Simulation summary

Crystal  Space group  Case  Method  Remark  Result  lab value
rutile SnO2  -  -  DFT-LDA  -  ρ_calc 7.032 g/cm³; mean NN distance 2.045 Å; lattice constant a 4.724 Å; lattice constant c 3.190 Å; average Sn-site bond length (4 nearest neighbors) 2.050 Å  density 6.85 g/cm³ (rutile), a = 4.738, c = 3.188 Å (rutile, 299 K, X-ray diffraction)
gamma-Mg2GeO4  -  -1% biaxial strain in the (110) plane  PET-MAD-S 1.6+D3(BJ) (machine-learned potential)  -  average volume per atom 9.8 A^3/atom  unstrained Mg2GeO4 (Fd-3m): volume 10.01 Å³/atom (diffraction)
Na6TaNbO16  C2, #5  -  SevenNet-l3i5 (machine-learned potential)  -  lowest zone-center optical phonon frequency (negative if imaginary) -44.33 cm^-1  -
Hf3Si3N8  P-6, #174  -  HSE03  -  calculated E_gap 3.28 eV  -
TiTa2Nb2N5  C2/m, #12  -0.5% biaxial strain in the (001) plane  GGA-PBE  -  mean density of states in a window of roughly ±0.2 eV centred on EF 0.362 states/eV per atom; E_strain 1.085 meV atom⁻¹; mean in-plane stress σ∥ (positive = tensile) -3.007 GPa  -
Mo4SSeTe6  P3m1, #156  +1% biaxial strain in the (10-10) plane  HSE06@PBE  doubtful: the step to a band edge, which was taken from another method's bands, may not hold here  calculated minimum vertical band gap 0.515 eV  -
MgB2I8  P-3m1, #164  -  PBE0@PBE  -  calculated minimum vertical band gap 2.439 eV  -
GaAlNP  P3m1  -  GGA-PBEsol  -  E_f -0.41 eV atom⁻¹  -